Computed values

[PBEsol] CHfSZr (P63mc): wavenumber of the lowest-lying optical phonon at the Brillouin zone centre (negative if imaginary) = 87.25 1/cm, basal-plane resistivity due to electron-phonon scattering at room temperature = 10.71 μΩ-cm, ρph(300 K) along c = 18.89 μΩ-cm, λ = 0.138, electron mean free path at room temperature = 24.00 nm
[PBEsol] Ba2H8PdPt (C2/m): wavenumber of the lowest-lying optical phonon at the Brillouin zone centre (negative if imaginary) = 50.50 1/cm
[PBEsol] In2Ga2SbAs3 (Cm): polycrystalline transverse sound velocity = 2.338 km s⁻¹, Debye temperature derived from elastic moduli = 259.1 K
[HSE06] CsInSe2 (I-4m2): ΔEf = -1.02 eV atom⁻¹
[TM] Pd2Tl3 (P-3m1): mean atomic volume = 21.6 Å³ per atom
[PBEsol] marcasite-type RuSb2 (Pnnm): mean atomic volume = 21.0 Å³ per atom; vs measured: volume 21.05 Å³/atom (diffraction)
[PET-OMAD-S (machine-learned potential)] hexagonal diamond silicon: mean atomic volume = 20.0 Å³ per atom; vs measured: Si (Fd-3m): volume 20.02 Å³/atom (298 K, diffraction)
[B3LYP] ordered Ga0.25Al0.75N (P-43m), biaxially strained by +1.5% in the (111) plane: calculated minimum vertical band gap = 5.039 eV; vs measured: Ga0.25Al0.75N (alloy, P63mc): band gap 5.2 eV (film, doped, 295 K, photoluminescence)
[r²SCAN0] NbO4Tl3 (Imm2): calculated minimum vertical band gap = 4.751 eV
[r²SCAN] Ti3InB4 (Pmmm): ΔEf = -0.82 eV atom⁻¹
[WC] PbS2 (Pnnm): maximum zone-centre phonon frequency ω_max of the modelled cell = 474.9 1/cm
[PBEsol] AgAsSr2 (Fm-3m): wavenumber of the lowest-lying optical phonon at the Brillouin zone centre (negative if imaginary) = 73.42 1/cm